When PbSi₅N₈ (Pm) is calculated with GFN1-xTB (tight binding), the compression modulus is 145 GPa.
We ran EAM (force field) on Fe₂Co₂Au₃ (I4mm) (remark: doubtful: it relaxed to a cell whose proportions differ from the given one's by over 8%) and found that its compression modulus is 162 GPa.
We ran PET-OMAD-S (machine-learned potential) on GeSi9 (R3m) and found that its compression modulus is 86 GPa.
We ran PBE+D3(BJ) on AlBNAs (P6̄m2) and found that its compression modulus is 81 GPa.
When Nb4CN2 (I4/mmm) is calculated with SevenNet-0 (machine-learned potential), the compression modulus is 231 GPa.
When Ga₂Al₃Sb₄As (R3m) is calculated with MACE-MPA-0 (machine-learned potential), the compression modulus is 52 GPa.
When InP (zincblende, F-43m) is measured, the bulk modulus is 72.3 GPa (300 K, derived from measured elastic stiffnesses). When wurtzite indium phosphide (P6₃mc) is calculated with GGA-PBE, the compression modulus is 59 GPa.
We ran PET-MAD-S 1.6 (machine-learned potential) on Hf₂AuCuSi₄ (P4̄m2) and found that its compression modulus is 129 GPa.
Experiment gives SrTiO3 (Pm-3m) a bulk modulus of 174.1 GPa (adiabatic). We ran MACE-MPA-0 (machine-learned potential) on cubic STO (Pm3̄m) and found that its compression modulus is 174 GPa.
We ran GGA-PBEsol on CaGe3Se2S2 (P4/mmm) and found that its compression modulus is 65 GPa.
We ran GFN1-xTB (tight binding) on SnSi4Ge5 (Cm) and found that its compression modulus is 75 GPa.
We ran PET-OMat-S (machine-learned potential) on KNbH₃ (Pm3̄m) and found that its compression modulus is 54 GPa.
When CoPtCu₆ (P6̄m2) is calculated with MACE-MPA-0 (machine-learned potential), the compression modulus is 150 GPa.
When YP (yttrium phosphide) (Fm3̄m) (using the YAs cell parameters) is calculated with GGA-PBE, the compression modulus is 61 GPa.
In experiments on InSe (R3m), the bulk modulus is 34.6 GPa (the Reuss average, a lower bound, from the elastic constants). When epsilon-indium monoselenide is calculated with optB88-vdW, the compression modulus is 26 GPa.
We ran MACE-MPA-0 (machine-learned potential) on ThAl₂ (P6/mmm) and found that its compression modulus is 88 GPa.